Formula  Symmetry  Case  Functional  Result  measured
hexagonal Fe$_{3}$Sn  P6$_{3}$/mmc, hexagonal  -  PET-OMat-S (machine-learned potential)  atomic volume 13.9 A^3/atom  volume 13.98 Å³/atom (diffraction)
C  Fd-3m  neutral C interstitial, 54-atom cell  PBE0  computed largest energy gap near the Fermi level 2.603 eV; computed HOMO-LUMO gap 2.603 eV; total magnetic moment per cell 2 Bohr magnetons; largest atomic spin magnetic moment 0.257 Bohr magnetons  undoped C (diamond, Fd-3m): band gap 5.47 eV (300 K)
orthorhombic TaNb$_{2}$C$_{3}$  Immm, orthorhombic  (001) slab, 9.5 Å thick  GGA-PBE  γ$_{surf}$ 2.95 J/m2  -
tetragonal BaLaAlO$_{4}$  I4mm, tetragonal  neutral aluminum-site vacancy, 35-atom supercell, referenced to the pure elements  GGA-PBEsol  E$_{form}$ 10.78 eV  -